Computed values

| Crystal | Space group | System | Functional | Remark | Result | experiment |
|---|---|---|---|---|---|---|
| fcc Ag | - | - | DFT (PBEsol) | - | density of electronic states g(E) within roughly 0.4 eV on either side of the Fermi level 0.292 states/eV per atom; Hill-averaged shear modulus GH 35.12 GPa; Young's modulus E in the Hill approximation 95.87 GPa; elastic stiffness c11 143.5 GPa; elastic stiffness c12 105.7 GPa; elastic stiffness c44 53.11 GPa | shear modulus = 28.6 GPa, Young's modulus = 75.8 GPa (fcc, average), C11 = 122 GPa (cubic, single crystal, 298 K, adiabatic), C12 = 93.7 GPa (single crystal, 300 K, adiabatic), C44 = 44.3 GPa (single crystal, 293 K, ultrasonic) |
| B2 YCu | - | - | PET-OMAD-S (machine-learned potential) | - | volume 20 Å3/atom | - |
| Ba₂NF | R3̄m | - | r2SCAN meta-GGA | - | E_f -2.0 eV/atom | - |
| KTaO3 | Pm-3m | - | DFT (PBEsol) | without LO-TO splitting | top zone-centre optical mode 533 cm⁻¹ | highest zone-centre phonon = 546 cm⁻¹ (single crystal, 300 K, hyper-Raman scattering) |
| half-Heusler LiMgP | - | - | PET-OMat-S+D3(BJ) (machine-learned potential) | - | volume 17 Å3/atom | - |
| ordered Sc₀.₅Al₀.₅N | P4/mmm | uniaxial strain ∥ [110]: +3.6% | DFT-LDA | - | average electron effective mass 0.21 m0 | - |
| CdHgSSe | P3m1 | - | HSE06+D3(BJ) | - | calculated Eg (direct) 0.809 eV | - |
| wurtzite AlN | - | uniaxial strain ∥ [112̄0]: -1.5% | DFT (PBEsol) | - | a-axis length 3.114 angstrom; c-axis length 5.004 angstrom; mass density 3.272 g/cm³; average nearest-neighbor distance 1.885 angstrom; min. N–1NN distance 1.885 angstrom; longest N–X distance (X = first-shell neighbor) 1.903 angstrom | unstrained AlN (2H, P63mc): density = 3.26 g/cm³; unstrained AlN (wurtzite, P63mc): a = 3.112, c = 4.982 Å |